Calculations on ZrWC$_2$ in P$\bar{6}$m2, no. 187 (+2.4% isotropic strain within the (0001) plane) with r2SCAN meta-GGA yield a D(E) averaged from about 0.2 eV below to about 0.2 eV above E$_F$ of 0.583 states/eV per atom, a mean magnitude of the group velocity on the Fermi surface of 2.926 10⁵ m/s, a strain energy of 23.97 meV per atom and an average in-plane stress (σ$_{xx}$ + σ$_{yy}$)/2 (tensile > 0) of 13.28 GPa.

With r2SCAN+D4, we obtain for AuAg$_2$Bi$_2$ in Cmce, no. 64 (+2.4% isotropic strain within the (100) plane) (remark: doubtful) a D(E) averaged from about 0.2 eV below to about 0.2 eV above E$_F$ of 0.405 states/eV per atom.

With WC, we obtain for Ca$_3$Hf$_3$Si$_2$C$_2$ in P$\bar{4}$m2, no. 115 a D(E) averaged from about 0.2 eV below to about 0.2 eV above E$_F$ of 0.492 states/eV per atom.

Calculations on CdSiAs$_2$ in R3m, no. 160 (-2.4% isotropic strain within the (0001) plane) with SCAN yield a D(E) averaged from about 0.2 eV below to about 0.2 eV above E$_F$ of 0.282 states/eV per atom.

In the lab, MnAl (τ, P4/mmm) shows an ordered moment of 1.94 μB (for Mn). Calculations on MnAl in Pm$\bar{3}$m, no. 221 with DFT-LDA yield a D(E) averaged from about 0.2 eV below to about 0.2 eV above E$_F$ of 1.057 states/eV per atom, a mean magnitude of the group velocity on the Fermi surface of 2.773 10⁵ m/s, a spin polarization ratio near the Fermi energy of -81.57 % and a largest on-site spin moment of 1.676 μB.

With GGA-PBE, we obtain for CsCl-type TaMo (with the lattice vectors of WMo) a D(E) averaged from about 0.2 eV below to about 0.2 eV above E$_F$ of 0.554 states/eV per atom, a mean magnitude of the group velocity on the Fermi surface of 8.453 10⁵ m/s, a Voigt–Reuss–Hill shear modulus of 101.0 GPa, a Hill Young's modulus E$_H$ of 271.0 GPa, a C$_{11}$ of 460.8 GPa and a C$_{12}$ of 198.0 GPa.

Calculations on TaP in Fm-3m with MS2 yield a D(E) averaged from about 0.2 eV below to about 0.2 eV above E$_F$ of 0.649 states/eV per atom.

With GGA-PBE, we obtain for Al$_3$Co$_4$ in R$\bar{3}$m, no. 166 (with the lattice vectors of Fe$_3$Co$_4$) a D(E) averaged from about 0.2 eV below to about 0.2 eV above E$_F$ of 0.873 states/eV per atom, a spin polarization ratio near the Fermi energy of -2.54 % and a largest on-site spin moment of 0.824 μB.

When unstrained AgZn (Pm-3m) is measured, the C11 is 101.9 GPa (ultrasonic pulse-echo data of Matsuo 1980). With GGA-PBEsol, we obtain for AgZn in Pm-3m (on the lattice of HfZn) a D(E) averaged from about 0.2 eV below to about 0.2 eV above E$_F$ of 0.266 states/eV per atom, a mean magnitude of the group velocity on the Fermi surface of 14.23 10⁵ m/s, a Voigt–Reuss–Hill shear modulus of 13.75 GPa, a Hill Young's modulus E$_H$ of 37.92 GPa, a C$_{11}$ of 54.96 GPa and a C$_{12}$ of 50.69 GPa.

Calculations on AuCu3-type LaPb$_3$ (-2% isotropic strain within the (001) plane) with r2SCAN+SOC yield a D(E) averaged from about 0.2 eV below to about 0.2 eV above E$_F$ of 0.665 states/eV per atom and an average in-plane stress (σ$_{xx}$ + σ$_{yy}$)/2 (tensile > 0) of -1.293 GPa.

Calculations on MgCuPBr in Pmm2 with r2SCAN meta-GGA yield a D(E) averaged from about 0.2 eV below to about 0.2 eV above E$_F$ of 0.272 states/eV per atom and a mean magnitude of the group velocity on the Fermi surface of 4.313 10⁵ m/s.

With RPBE, we obtain for Heusler MnRh$_2$Sn a D(E) averaged from about 0.2 eV below to about 0.2 eV above E$_F$ of 0.472 states/eV per atom, a mean magnitude of the group velocity on the Fermi surface of 4.285 10⁵ m/s, a spin polarization ratio near the Fermi energy of 11.40 % and a largest on-site spin moment of 3.779 μB.

With GGA-PBE, we obtain for ordered Ga$_{0.8}$Al$_{0.2}$Bi in I$\bar{4}$, no. 82 (remark: doubtful) a D(E) averaged from about 0.2 eV below to about 0.2 eV above E$_F$ of 0.053 states/eV per atom.

With GGA-PBEsol, we obtain for B3 HfN (+2% biaxial (110) strain at constant perpendicular cell length) a D(E) averaged from about 0.2 eV below to about 0.2 eV above E$_F$ of 0.333 states/eV per atom, a mean magnitude of the group velocity on the Fermi surface of 7.302 10⁵ m/s, a strain energy of 15.68 meV per atom and an average in-plane stress (σ$_{xx}$ + σ$_{yy}$)/2 (tensile > 0) of 8.791 GPa.

Calculations on SiPb in I-4m2 with GGA-PBE yield a D(E) averaged from about 0.2 eV below to about 0.2 eV above E$_F$ of 0.491 states/eV per atom and a mean magnitude of the group velocity on the Fermi surface of 11.31 10⁵ m/s.

Calculations on Fe$_3$Co$_5$ in Pmm2, no. 25 (uniaxial strain ε = +0.75% along [001]) with GGA-PBE yield a D(E) averaged from about 0.2 eV below to about 0.2 eV above E$_F$ of 0.869 states/eV per atom, a spin polarization ratio near the Fermi energy of -64.44 %, a largest on-site spin moment of 2.755 μB, a strain energy of 0.500 meV per atom and a uniaxial stress (tension positive) of 2.033 GPa.

Calculations on AsTe in Fm$\bar{3}$m, no. 225 with GGA-PBEsol yield a D(E) averaged from about 0.2 eV below to about 0.2 eV above E$_F$ of 0.521 states/eV per atom and a mean magnitude of the group velocity on the Fermi surface of 15.17 10⁵ m/s.

In the lab, unstrained CoFe (Pm-3m) shows an ordered moment of 2.9 μB (for Fe, ordered alloy, neutron diffraction and magnetometer). With GGA-PBEsol, we obtain for B2 CoFe (under uniaxial strain of +3% in the [111] direction, other dimensions fixed) a D(E) averaged from about 0.2 eV below to about 0.2 eV above E$_F$ of 0.739 states/eV per atom, a mean magnitude of the group velocity on the Fermi surface of 3.717 10⁵ m/s, a spin polarization ratio near the Fermi energy of -58.89 %, a largest on-site spin moment of 2.749 μB, a strain energy of 11.22 meV per atom and a uniaxial stress (tension positive) of 10.97 GPa.

With r2SCAN meta-GGA, we obtain for Mg$_2$GeZnO$_4$ in P4/mmm, no. 123 a D(E) averaged from about 0.2 eV below to about 0.2 eV above E$_F$ of 0.051 states/eV per atom.

With optB88-vdW, we obtain for TaWTe$_4$ in P$\bar{6}$m2, no. 187 a D(E) averaged from about 0.2 eV below to about 0.2 eV above E$_F$ of 0.510 states/eV per atom.

Calculations on Sn2CdZnO4 in P4/mmm with DFT-LDA yield a D(E) averaged from about 0.2 eV below to about 0.2 eV above E$_F$ of 0.163 states/eV per atom, a Voigt–Reuss–Hill shear modulus of 41.35 GPa, a Hill Young's modulus E$_H$ of 112.9 GPa, a C$_{11}$ of 220.7 GPa, a C$_{12}$ of 102.0 GPa and a C$_{13}$ of 98.95 GPa.

With GGA-PBE, we obtain for MnRuAs in P$\bar{6}$2m, no. 189 (-2% isotropic strain within the (0001) plane) a D(E) averaged from about 0.2 eV below to about 0.2 eV above E$_F$ of 0.505 states/eV per atom, a spin polarization ratio near the Fermi energy of -11.78 %, a largest on-site spin moment of 3.516 μB and an average in-plane stress (σ$_{xx}$ + σ$_{yy}$)/2 (tensile > 0) of -5.837 GPa.

Calculations on Ca$_6$BiSiN$_2$ in Fm$\bar{3}$m, no. 225 with DFT-LDA yield a D(E) averaged from about 0.2 eV below to about 0.2 eV above E$_F$ of 0.488 states/eV per atom, a Voigt–Reuss–Hill shear modulus of 49.89 GPa, a Hill Young's modulus E$_H$ of 119.9 GPa, a C$_{11}$ of 135.6 GPa, a C$_{12}$ of 32.77 GPa and a C$_{44}$ of 48.90 GPa.

With optB88-vdW, we obtain for SnNbTe4 in P-6m2 a D(E) averaged from about 0.2 eV below to about 0.2 eV above E$_F$ of 0.958 states/eV per atom.

Calculations on Au3Cu in Pm-3m (+1.5% biaxial strain in the (001) plane) with GGA-PBE yield a D(E) averaged from about 0.2 eV below to about 0.2 eV above E$_F$ of 0.259 states/eV per atom, a mean magnitude of the group velocity on the Fermi surface of 9.163 10⁵ m/s, a strain energy of 2.525 meV per atom and an average in-plane stress (σ$_{xx}$ + σ$_{yy}$)/2 (tensile > 0) of 1.467 GPa.

With GGA-PBEsol, we obtain for PdCoGaAl in P4mm, no. 99 (under 2 GPa) a D(E) averaged from about 0.2 eV below to about 0.2 eV above E$_F$ of 0.458 states/eV per atom, a mean magnitude of the group velocity on the Fermi surface of 5.214 10⁵ m/s, a spin polarization ratio near the Fermi energy of 12.68 % and a largest on-site spin moment of 0.470 μB.

Calculations on S in Pm-3m with vdW-DF-C09 yield a D(E) averaged from about 0.2 eV below to about 0.2 eV above E$_F$ of 0.455 states/eV per atom and a mean magnitude of the group velocity on the Fermi surface of 14.82 10⁵ m/s.

Calculations on Pd$_3$Sn in P$\bar{6}$m2, no. 187 with GGA-PBE yield a D(E) averaged from about 0.2 eV below to about 0.2 eV above E$_F$ of 0.711 states/eV per atom and a mean magnitude of the group velocity on the Fermi surface of 3.933 10⁵ m/s.

Calculations on Cs4GaVAs4 in I222 (-2.4% biaxial strain in the (010) plane) with GGA-PBEsol yield a D(E) averaged from about 0.2 eV below to about 0.2 eV above E$_F$ of 0.174 states/eV per atom, a largest on-site spin moment of 0.007 μB, a strain energy of 4.971 meV per atom and an average in-plane stress (σ$_{xx}$ + σ$_{yy}$)/2 (tensile > 0) of -0.966 GPa.

With r2SCAN meta-GGA, we obtain for VNbO$_4$ in Cmmm, no. 65 (+2% isotropic strain within the (001) plane) a D(E) averaged from about 0.2 eV below to about 0.2 eV above E$_F$ of 0.328 states/eV per atom, a spin polarization ratio near the Fermi energy of 94.10 %, a largest on-site spin moment of 1.783 μB, a strain energy of 12.33 meV per atom and an average in-plane stress (σ$_{xx}$ + σ$_{yy}$)/2 (tensile > 0) of 7.519 GPa.

With WC, we obtain for Nb$_2$NAsO in P2/m, no. 10 (under 4 GPa) a D(E) averaged from about 0.2 eV below to about 0.2 eV above E$_F$ of 0.512 states/eV per atom.

Calculations on HfZrAs3Se in P4mm (+2% biaxial strain in the (110) plane) with GGA-PBE yield a D(E) averaged from about 0.2 eV below to about 0.2 eV above E$_F$ of 0.197 states/eV per atom, a strain energy of 11.54 meV per atom and an average in-plane stress (σ$_{xx}$ + σ$_{yy}$)/2 (tensile > 0) of 4.428 GPa.